With GGA-PBEsol, we obtain for the (101) surface of tetragonal Nb2MoGa2 intermetallic [P4/mbm] (6.2 Å film) a theoretical energy gap of 0.0 eV.
Calculations on a germanium atom occupying a gallium lattice site in CrCo2Ga Heusler alloy (1 in 8) with GGA-PBEsol yield an energy of substitution of -0.1 eV.
With PET-OMat-S (machine-learned potential), we obtain for the (100) surface of monoclinic MnPt2Cu6 intermetallic [C2/m] (5.3 Å film) (remark: not the ground state) a surface energy of 1.7 J/m^2.
Calculations on neutral silicon on the tellurium site in a sheet of Si2Te (24-atom cell, Si-rich) with WC (remark: doubtful: it includes the strain energy of another functional's geometry) yield an E_form of 1.2 eV.
Calculations on a neutral missing rhodium atom (4-fold site) in hexagonal SrRh6SbAs3 [P-6m2] (33-atom cell) with HSE06 hybrid DFT yield a mean density of states in a window of roughly ±0.4 eV centred on E_F of 0.375 states/eV per atom.
With GGA-PBEsol, we obtain for Zn5S2SeTe2 [R3m] a C13 of 36.43 GPa, a C33 of 117.2 GPa, a C44 of 23.12 GPa, a Poisson's ratio from the Hill-averaged bulk and shear moduli of 0.304, a speed of sound (longitudinal, polycrystalline) of 4.341 km/s and a polycrystalline shear wave velocity of 2.305 km/s.
With GGA-PBEsol, we obtain for a titanium atom occupying a zirconium lattice site in cubic ZrTaCo4 intermetallic [F-43m] (1 in 4) a mean density of states in a window of roughly ±0.4 eV centred on E_F of 1.345 states/eV per atom, a spin polarization around the Fermi energy of -14.00 %, a cell spin magnetic moment of 5.796 μB and a largest local spin magnetic moment μ_spin of 0.452 μB.
With HSE06 hybrid DFT, we obtain for the (110) surface of CdGaNO [Pca21] (8.9 Å film) a VBM depth below vacuum of 5.9 eV.
With r2SCAN+SOC, we obtain for Hf6ZrC3N4 [C2/m] a mean density of states in a window of roughly ±0.4 eV centred on E_F of 0.197 states/eV per atom.
Calculations on the (110) surface of B2 YAl (12.6 Å film) with HSEsol yield a theoretical energy gap of 0.0 eV.
With HSE06 hybrid DFT, we obtain for a calcium atom occupying a barium lattice site in rhombohedral barium tungsten oxide Ba3W2O9 [R-3c] (1 in 6) a lattice parameter along the a axis of 10.11 Å, a unit-cell edge length c of 14.19 Å and a per-atom volume change ΔV/V_0 of -0.486 %.
Calculations on anticotunnite Mg2Si with r2SCAN+D4 (remark: doubtful: it includes the strain energy of another functional's geometry) yield an E_f of -0.1 eV per atom. In experiments on Mg2Si (Fm-3m), the formation enthalpy is -67 kJ/mol.
Calculations on monoclinic Sr2Ca3Zn2 intermetallic [C2/m] with r2SCAN meta-GGA yield an E_f of -0.1 eV per atom.
With MEAM (force field), we obtain for hexagonal Co4Fe3Ni intermetallic [P-6m2] a C44 of 75.26 GPa, a frequency of the highest optical mode at Γ in the computed cell of 314.7 cm-1, a Poisson's ratio from the Hill-averaged bulk and shear moduli of 0.337, a speed of sound (longitudinal, polycrystalline) of 6.053 km/s, a polycrystalline shear wave velocity of 3.001 km/s and a Debye temperature derived from elastic moduli of 446.1 K.
With HSEsol, we obtain for tetragonal TaNi2Al3 intermetallic [P4/mmm] a mean density of states in a window of roughly ±0.4 eV centred on E_F of 0.286 states/eV per atom.
Calculations on Fe7Ni [P4/mmm] with r2SCAN meta-GGA yield a mean density of states in a window of roughly ±0.4 eV centred on E_F of 0.837 states/eV per atom, a spin polarization around the Fermi energy of -65.55 % and a largest local spin magnetic moment μ_spin of 2.658 μB.